Calculated properties

ordered In₀.₅Ga₀.₅S₀.₅Se₀.₅ (space group R3m); PBE+D3(BJ); lattice parameter a 3.804 Å; cell parameter along the c axis 24.01 Å; mass density 4.895 g/cm³; mean distance to the closest neighbouring atom 2.512 Å; average layer-to-layer distance 8.002 Å
rock-salt PbSe (space group Fm3̄m); DFT-r2SCAN; lattice parameter a 6.181 Å; mass density 8.049 g/cm³; mean distance to the closest neighbouring atom 3.091 Å; avg. distance from Pb to its 6 NNs 3.091 Å [lab value: a = 6.124 Å (halite, 298 K), density = 8.1 g/cm³ (300 K)]
PbCa₃F₈ (space group Pm3̄m), S atom occupying a F lattice site, 1 of 16 replaced; DFT-PBE; lattice parameter a 5.742 Å; doped-site bond distance d_avg, averaged over the 10 nearest neighbours 2.854 Å; ΔV/V (per-atom volumes) 5.315 %
InCuTe₂ (space group P3m1); DFT-PBE; lattice parameter a 4.431 Å; cell parameter along the c axis 7.354 Å; mass density 5.757 g/cm³; mean distance to the closest neighbouring atom 2.674 Å; smallest interatomic separation 2.604 Å [lab value: InCuTe2 (chalcopyrite, I-42d): density = 6 g/cm³]
TlI (space group I4/mmm), with +1% equibiaxial strain applied parallel to (001); DFT-PBE; lattice parameter a 5.089 Å; cell parameter along the c axis 7.112 Å
AgKO (space group I4/mmm), Co atom occupying an Ag lattice site, 1 of 12 replaced; DFT-PBEsol; lattice parameter a 9.701 Å; cell parameter along the c axis 5.448 Å; doped-site bond distance d_avg, averaged over the 2 nearest neighbours 1.751 Å; ΔV/V (per-atom volumes) -0.970 %
ordered Hf₀.₅Ti₀.₅O₂ (space group Pmn2₁); DFT-PBEsol; lattice parameter a 3.900 Å; cell length b 6.235 Å; cell parameter along the c axis 9.244 Å; mass density 4.290 g/cm³; mean distance to the closest neighbouring atom 1.887 Å; smallest interatomic separation 1.791 Å [lab value: Hf0.5Ti0.5O2 (Pbcn): density = 7.21 g/cm³]
L12-ordered PtFe₃, Co atom occupying a Fe lattice site, Co doping level: 8.33%; DFT-PBE; lattice parameter a 3.731 Å; doped-site bond distance d_avg, averaged over the 12 nearest neighbours 2.619 Å; ΔV/V (per-atom volumes) -0.127 %
Zr₂HfN₃ (space group P3̄m1); DFT (LDA); lattice parameter a 3.185 Å; cell parameter along the c axis 7.824 Å
wurtzite ZnO (space group P6₃mc); DFT-PBEsol; lattice parameter a 3.231 Å; cell parameter along the c axis 5.215 Å [lab value: a = 3.25, c = 5.19 Å (zincite)]
ordered Cd₀.₅Zn₀.₅Se (space group R3m); DFT-PBEsol; lattice parameter a 4.132 Å; cell parameter along the c axis 20.45 Å; mass density 5.533 g/cm³; mean distance to the closest neighbouring atom 2.490 Å; smallest interatomic separation 2.433 Å
GeBiSbSe₄ (space group R3m), Pb atom occupying a Bi lattice site, 1 of 4 replaced; rev-vdW-DF2; lattice parameter a 4.049 Å; cell parameter along the c axis 38.99 Å; doped-site bond distance d_avg, averaged over the 6 nearest neighbours 3.007 Å; ΔV/V (per-atom volumes) -0.824 %
ZnPt₃O₆ (space group Cmmm), Co atom occupying a Pt lattice site (6-fold site), 1 of 12 replaced; DFT-PBE; lattice parameter a 7.195 Å; cell length b 10.02 Å; cell parameter along the c axis 3.151 Å; doped-site bond distance d_avg, averaged over the 6 nearest neighbours 1.947 Å; ΔV/V (per-atom volumes) -1.782 %
Co2GeSi (space group C2/m); DFT-PBE; lattice parameter a 11.71 Å; cell length b 3.618 Å; cell parameter along the c axis 4.900 Å; mass density 7.087 g/cm³; mean distance to the closest neighbouring atom 2.344 Å; β (conventional cell) 99.11 degrees
ordered Hg₀.₃₇₅Zn₀.₆₂₅Se (space group Pm); DFT-PBE; lattice parameter a 7.268 Å; cell length b 4.182 Å; cell parameter along the c axis 13.98 Å; β (conventional cell) 99.87 degrees
AlAuFeMn (space group F4̄3m), Cu atom occupying an Au lattice site, 1 of 8 replaced; DFT-PBEsol; lattice parameter a 5.963 Å; doped-site bond distance d_avg, averaged over the 8 nearest neighbours 2.500 Å; ΔV/V (per-atom volumes) -1.467 %
ordered Si₀.₇₅Ge₀.₂₅O₂ (space group P1), Al atom occupying a Si lattice site (site 1 of 3), 1 of 6 replaced; DFT-PBE; lattice parameter a 5.044 Å; cell length b 7.219 Å; cell parameter along the c axis 7.330 Å; doped-site bond distance d_avg, averaged over the 4 nearest neighbours 1.747 Å; ΔV/V (per-atom volumes) 2.713 %
SnCdO₃ (space group C2/m), Ga atom occupying a Cd lattice site, 1 of 6 replaced; DFT-PBEsol; lattice parameter a 11.90 Å; cell length b 3.261 Å; cell parameter along the c axis 7.351 Å; doped-site bond distance d_avg, averaged over the 4 nearest neighbours 1.891 Å; ΔV/V (per-atom volumes) -0.707 %
C₂Si₃ (space group Cm), B atom occupying a Si lattice site (site 2 of 6), B doping level: 8.33%; DFT-PBEsol; lattice parameter a 16.79 Å; cell length b 3.092 Å; cell parameter along the c axis 4.581 Å; mean nearest-neighbor distance dNN of the dopant site 1.634 Å; ΔV/V (per-atom volumes) -3.943 %
Ta2O5 (space group Cm); DFT-r2SCAN; lattice parameter a 12.65 Å; cell length b 6.989 Å; cell parameter along the c axis 7.149 Å
ordered Zr₀.₅Ti₀.₅O₂ (space group Pmc2₁); DFT-PBEsol; lattice parameter a 3.855 Å; cell length b 9.344 Å; cell parameter along the c axis 6.130 Å
RuZrP (space group Pnma); DFT-PBEsol; lattice parameter a 6.400 Å; cell length b 3.852 Å; cell parameter along the c axis 7.280 Å; mass density 8.263 g/cm³; mean distance to the closest neighbouring atom 2.501 Å; smallest interatomic separation 2.386 Å [lab value: a = 6.401, b = 3.868, c = 7.32 Å (on the paper's own axes)]
ordered AlSe₀.₅S₀.₅ (space group P3m1); r²SCAN+D3(BJ); lattice parameter a 3.646 Å; cell parameter along the c axis 32.28 Å
ordered Hg₀.₂Zn₀.₈Se₀.₆Te₀.₄ (space group R3m); DFT-PBEsol (remark: doubtful: the k-mesh, or the interpolation on it, may be too coarse); lattice parameter a 4.213 Å; cell parameter along the c axis 50.82 Å; mass density 6.085 g/cm³; mean distance to the closest neighbouring atom 2.506 Å; avg. distance from Se to its 4 NNs 2.502 Å
ScZr (space group P3m1), W substituting for Sc (site 2 of 5), 5% W; DFT-r2SCAN; lattice parameter a 3.265 Å; cell parameter along the c axis 25.70 Å; doped-site bond distance d_avg, averaged over the 12 nearest neighbours 3.154 Å; ΔV/V (per-atom volumes) -1.484 %
ordered Sn₀.₂Si₀.₈ (space group R3m), Co atom occupying a Si lattice site (site 8 of 8), 1 of 32 replaced; DFT-PBEsol; lattice parameter a 3.974 Å; cell parameter along the c axis 48.88 Å; doped-site bond distance d_avg, averaged over the 4 nearest neighbours 2.201 Å; ΔV/V (per-atom volumes) -1.550 %
AlInS₃ (space group R3c); DFT-PBE; lattice parameter a 6.366 Å; cell parameter along the c axis 17.02 Å; mass density 3.969 g/cm³; mean distance to the closest neighbouring atom 2.445 Å; smallest interatomic separation 2.417 Å
ordered Hf₀.₇₅Ti₀.₂₅Se₂ (space group C2/m); PBE+D3(BJ); lattice parameter a 12.02 Å; cell length b 7.329 Å; cell parameter along the c axis 8.743 Å; mass density 7.214 g/cm³; β (conventional cell) 133.4 degrees; average layer-to-layer distance 6.011 Å
SrPbCl4 (space group R-3m); DFT-PBE; lattice parameter a 4.992 Å; cell parameter along the c axis 24.37 Å; mass density 4.135 g/cm³; mean distance to the closest neighbouring atom 3.048 Å; smallest interatomic separation 3.043 Å
kappa-Fe3AlC (space group Pm-3m); DFT-PBEsol (remark: doubtful); lattice parameter a 3.692 Å; mean distance to the closest neighbouring atom 1.999 Å; avg. distance from Al to its 12 NNs 2.610 Å [lab value: a = 3.758 Å (CaTiO3 type)]
Bi₂Mg₂Ba (space group P3̄m1); DFT-PBEsol; lattice parameter a 4.852 Å; cell parameter along the c axis 8.163 Å [lab value: a = 4.86, c = 8.22 Å (Al2CaSi2 type, X-ray diffraction)]
ordered Ba₀.₅Ca₀.₅TiO₃ (space group P4/mmm); DFT (LDA); lattice parameter a 3.872 Å; cell parameter along the c axis 7.725 Å; mass density 5.291 g/cm³; mean distance to the closest neighbouring atom 2.075 Å; avg. distance from Ca to its 12 NNs 2.686 Å